{"formula": "HfO4Zr", "sg": "Cmmm, no. 65", "xc": "GGA-PBE", "energy relative to the Pc structure [meV/atom]": 23.91}
{"formula": "MoSTe", "case": "2D sheet, strained +3% along both in-plane axes", "xc": "SCAN", "remark": "doubtful", "electron affinity [eV]": 3.78}
{"formula": "Al3Cu2In", "sg": "Fmm2, no. 42", "xc": "vdW-DF", "volume [Å³ per atom]": 17.2}
{"formula": "Lu2InGaO6", "sg": "P-3m1", "xc": "GGA-PBE", "density [g/cm³]": 7.750, "mean distance to the nearest neighbour [Å]": 2.141, "lattice constant a [Å]": 3.495, "lattice constant c [Å]": 12.77, "mean distance from the Lu site to its 5 nearest neighbours [Å]": 2.101}
{"formula": "Cs5LiS3", "sg": "P-62m, no. 189", "case": "at a pressure of 2 GPa", "xc": "HSE06@PBE", "calculated band gap [eV]": 2.33}
{"formula": "AsLiO2", "sg": "P4mm, no. 99", "xc": "PBE+D3(BJ)", "calculated band gap [eV]": 1.23}
{"formula": "LuTaO4", "sg": "Cmc21", "case": "at 10 GPa", "xc": "r²SCAN", "calculated band gap [eV]": 3.95}
{"formula": "Ba2FeNbO6", "sg": "P4/mmm, no. 123", "case": "-3% isotropic strain within the (001) plane", "xc": "GGA-PBE", "magnetic moment [μB per atom]": 0.38}
{"formula": "Hf2Si8TaZr", "sg": "C222, no. 21", "xc": "PET-OMat-S (machine-learned potential)", "bulk modulus [GPa]": 140}
{"formula": "SnSi4Ge5", "sg": "I-4", "case": "+0.8% uniaxial strain along [001]", "xc": "r²SCAN", "hole mass (harmonic mean over directions) [m_e]": 0.145, "energy relative to the unstrained cell [meV/atom]": 0.456, "uniaxial stress, positive in tension [GPa]": 0.883}
{"formula": "Ca3PbS", "sg": "Pm-3m, no. 221", "case": "at a pressure of 1 GPa", "xc": "GGA-PBEsol", "remark": "doubtful: differences from other cells or methods may come from unequal k-meshes, smearings or other settings", "bulk modulus [GPa]": 44}
{"formula": "WVSi4", "sg": "Cmmm", "xc": "PET-OMAD-S (machine-learned potential)", "volume [Å³ per atom]": 13.0}
{"formula": "ClNNaTi", "sg": "R3m, no. 160", "xc": "GGA-PBE", "remark": "doubtful", "density of states within about 0.2 eV of the Fermi level [states/eV per atom]": 0.290, "spin polarisation near the Fermi level [%]": 57.77}
{"formula": "orthorhombic BaBr2", "sg": "Pnma, no. 62", "case": "at a pressure of 4 GPa", "xc": "GGA-PBEsol", "lattice constant a [Å]": 7.761, "lattice constant b [Å]": 4.751, "lattice constant c [Å]": 9.576, "density [g/cm³]": 5.589, "mean distance to the nearest neighbour [Å]": 3.142, "shortest distance from Ba to its first shell of neighbours [Å]": 3.081, "observed": "BaBr2 (Pnma): a = 8.276, b = 4.956, c = 9.919 Å (quoted from Brackett et al., on the paper's own axes); BaBr2 (Pnma) at ambient pressure: density = 4781 kg/m³ (297 K)"}
{"formula": "WFeCu2Sb2", "sg": "P4mm", "case": "+4.5% uniaxial strain along [110]", "xc": "GGA-PBEsol", "mean transverse strain [%]": -1.026}
{"formula": "S2YZr", "sg": "R-3m, no. 166", "xc": "SevenNet-0 (machine-learned potential)", "volume [Å³ per atom]": 19.5}
{"formula": "RuSi2", "sg": "Fm-3m, no. 225", "case": "constrained to the CoSi2 lattice", "xc": "MACE-MPA-0 (machine-learned potential)", "elastic constant C11 [GPa]": 195.6, "elastic constant C12 [GPa]": 285.9, "elastic constant C44 [GPa]": -5.87}
{"formula": "BaK2MgO8P2", "sg": "P-3m1, no. 164", "case": "-1% isotropic strain within the (0001) plane", "xc": "r²SCAN", "energy relative to the unstrained cell [meV/atom]": 2.291, "mean in-plane stress, positive in tension [GPa]": -2.431}
{"formula": "Cs2I6LiSb", "sg": "Fm-3m, no. 225", "case": "+1.5% isotropic strain within the (001) plane", "xc": "SevenNet-0 (machine-learned potential)", "volume [Å³ per atom]": 45.6}
{"formula": "Se4TaV", "sg": "Cmmm, no. 65", "case": "+0.75% uniaxial strain parallel to [001]", "xc": "CHGNet 0.3.0 (machine-learned potential)", "volume [Å³ per atom]": 23.0}
{"formula": "AgIrMoW", "sg": "Pmm2, no. 25", "case": "+0.8% uniaxial strain parallel to [100]", "xc": "PET-OMat-S (machine-learned potential)", "volume [Å³ per atom]": 15.7}
{"formula": "K6ZnS4", "sg": "P63mc", "case": "-0.75% uniaxial strain along [11-20]", "xc": "LDA", "electron effective mass [electron masses]": 0.33}
{"formula": "delafossite AgAlO2", "sg": "R-3m, no. 166", "case": "-3.6% [0001] uniaxial strain, lateral dimensions fixed", "xc": "GGA-PBEsol", "remark": "without LO-TO splitting", "highest zone-center phonon [cm⁻¹]": 761, "observed": "unstrained AgAlO2 (3-layer polytype, R-3m): highest zone-centre phonon = 711 cm⁻¹ (powder, Raman)"}
{"formula": "CoFe2Pt", "sg": "Pmmm, no. 47", "case": "constrained to the Fe2CoCu lattice", "xc": "GGA-PBEsol", "mean distance to the nearest neighbour [Å]": 2.375, "mean distance from the Pt site to its 12 nearest neighbours [Å]": 2.526}